Crystal & Space group & System & Theory & Result & expt. \\
\hline
macedonite (PbTiO3) & - & - & DFT (PBEsol) & lowest optical phonon frequency at Γ (imaginary shown as negative) 89.28 cm⁻¹; average ε∞ 7.190; static refractive index n(0) averaged over directions 2.681; birefringence Δn (ne − no) -0.111 & electronic permittivity = 7 (300 K), refractive index = 2.668 (ceramic, at 633 nm, 300 K, ellipsometry) \\
Si & C2/m, monoclinic & +0.8% biaxial strain in the (001) plane & GFN1-xTB (tight binding) & lowest optical phonon frequency at Γ (imaginary shown as negative) 90.13 cm⁻¹ & - \\
Hf4AlC3 & P6_3/mmc, hexagonal & - & PET-OMAD-S (machine-learned potential) & lowest optical phonon frequency at Γ (imaginary shown as negative) 33.40 cm⁻¹ & - \\
SnS2 & - & free-standing 2D crystal & DFT (PBE) & lowest optical phonon frequency at Γ (imaginary shown as negative) 186.5 cm⁻¹ & - \\
RuNiSi4 & R-3m & - & PET-OMat-S (machine-learned potential) & lowest optical phonon frequency at Γ (imaginary shown as negative) 85.25 cm⁻¹ & - \\
Sc2AlN3 & P-3m1, trigonal & +1% uniaxial strain along [1-100] & MACE-MPA-0 (machine-learned potential) & lowest optical phonon frequency at Γ (imaginary shown as negative) 172.2 cm⁻¹ & - \\
Au2CuInSn4 & Pmn2_1, orthorhombic & - & PET-MAD-S 1.6 (machine-learned potential) & lowest optical phonon frequency at Γ (imaginary shown as negative) -29.36 cm⁻¹ & - \\
ScAlN2 & P3m1 & - & DFT (PBE) & lowest optical phonon frequency at Γ (imaginary shown as negative) 201.9 cm⁻¹; average ε∞ 5.877 & - \\